Calculated properties

PtAgCu2 (P4/mmm), Pd substituting for Ag, 1 in 8 by HSE → DOS within ~0.4 eV of EF 0.260 states/eV per atom
(010) Cd1 Pb3 Sn1 Te5 surface (No. 8), 6.7 Å thick film by vdW-DF2 → theoretical electronic band gap 0.3 eV
Ba1 Sr2 Zn1 (No. 123) by MACE-MPA-0 (machine-learned potential) (remark: without LO-TO splitting) → highest-frequency Γ mode without LO–TO splitting 96 cm-1
CuPt-ordered Ga2PAs (No. 160) by r²SCAN → theoretical electronic band gap 1.4 eV; vs experimental value: Ga2PAs (alloy, F-43m): band gap = 2.0 eV (300 K)
(100) F8 Ni2 Pt1 surface (No. 12), 9.2 Å thick film by r²SCAN (remark: not the ground state) → γ_surf 0.6 J/m^2
Mo2 O8 Pr1 Tl1 (No. 126) by TASK → highest spin magnetic moment among all atomic sites 1.816 μ_B
(010) Ca1 Rb2 S4 Zn2 surface (No. 12), 5.9 Å thick film by GGA-PBEsol → ionization potential (IP) 3.6 eV
Al2 Ba1 Ga2 Sr1 (No. 99), neutral hydrogen interstitial (H_i), 24 atoms per supercell by r²SCAN → max. displacement of host atoms 0.186 Å
(001) Ga1 H2 K1 surface (No. 63), 9.0 Å thick film by r²SCAN → γ_surf 0.6 J/m^2
(11-20) C2 Ge1 Nb4 Si1 surface (No. 187), 6.4 Å thick film by r²SCAN (remark: doubtful) → DOS within ~0.2 eV of EF 0.511 states/eV per atom
Cu2 Rh1 Zn5 (No. 12), neutral zinc vacancy (VZn) (next to 4 Rh and 8 Zn), pure-element reservoirs, 32-atom supercell by HSE (remark: doubtful: it includes the strain energy of another functional's geometry) → E_f 0.7 eV
Ac1 Na1 Pb2 S4 (No. 139) by BEEF-vdW → hole eff. mass (directional harmonic avg.) 0.177 mₑ
Ca1 Pb2 (No. 62) by HSE → ΔEf -0.4 eV/atom
As1 F5 Fr2 O1 (No. 107) by PET-MAD-S 1.6 (machine-learned potential) → lowest optical-branch frequency at the BZ center (negative for an imaginary mode) 37.32 cm-1
Ti6CSb2 (P-62m), Cl substituting for C, 1 in 6 by SOGGA → DOS within ~0.4 eV of EF 0.934 states/eV per atom
(100) Ir1 La1 P2 Ru1 surface (No. 129), 8.4 Å thick film by r²SCAN+SOC → theoretical electronic band gap 0.0 eV
Cr1 S6 Sc3 (No. 148) by MACE-MPA-0 (machine-learned potential) → elastic stiffness constant C44 44.68 GPa, VRH Poisson's ratio 0.222
Bi1 Hf1 Zr1 (No. 107), neutral bismuth vacancy (VBi), pure-element reservoirs, 27-atom supercell by rev-vdW-DF2 (remark: doubtful: it includes the strain energy of another functional's geometry) → E_f 2.8 eV
(110) Bi1 Ta1 Ti2 surface (No. 123), 12.3 Å thick film by HSE → DOS within ~0.2 eV of EF 0.513 states/eV per atom
Al1 Ba1 Ga1 S4 (No. 125) by PET-OMAD-S+D3(BJ) (machine-learned potential) → ΔEf -1.4 eV/atom
(10-10) Ag1 Au2 Sr1 Zn2 surface (No. 164), 11.6 Å thick film by MS-B86bl → WF 3.8 eV
Ag1 Au1 Cr1 Pd1 (No. 47) by DFT-LDA (remark: doubtful: it includes the strain energy of another functional's geometry) → mixing energy relative to CrPdAu2 and CrPdAg2 in the P4/mmm structure -17.42 meV atom⁻¹
Au1 Ni4 Pd7 Zn4 (No. 227), pair in the far arrangement by GGA-PBEsol → shortest Au–Au distance 5.165 Å
Sc5Co (C2/m) by r²SCAN+rVV10 → ΔEf -0.1 eV/atom
Au2 Co1 Cu3 Sn6 (No. 156), neutral copper vacancy (VCu) (next to 1 Au, 1 Cu and 6 Sn), pure-element reservoirs, 36-atom supercell by BEEF-vdW (remark: doubtful: it includes the strain energy of another functional's geometry) → E_f 0.0 eV
Hf4AuS8 (F-43m), (001) surface, 15.6 Å film by HSE (remark: doubtful: it includes the strain energy of another functional's geometry) → γ_surf 0.4 J/m^2
Sc5Pb3 (P63/mcm), Sb substituting for Pb, 1 in 12 by r²SCAN → substitution energy -0.9 eV
As2 Ge3 Sb1 (No. 12) by HSE06+D3 → V/N 25 Å³ per atom
Mg7Au (Fm-3m), neutral Au-on-Mg antisite (next to 2 Au and 10 Mg), 64-atom cell by r²SCAN (remark: doubtful) → DOS within ~0.4 eV of EF 0.449 states/eV per atom
chalcopyrite CuAlSe2, aluminum-site nickel (NiAl), 1 out of 10 by SOGGA (remark: doubtful: the moment doesn't fit the electron count, so bands are partly filled on this k-mesh) → total spin moment ms of the cell 2.221 μ_B, highest spin magnetic moment among all atomic sites 0.977 μ_B
(110) Mo4 Nb4 W3 surface (No. 12), 8.9 Å thick film by HSE → DOS within ~0.2 eV of EF 0.582 states/eV per atom
Ni1 Rh2 Ti1 (No. 123), neutral nickel vacancy (VNi), 32 atoms per supercell by GGA-PBEsol → DOS within ~0.4 eV of EF 0.949 states/eV per atom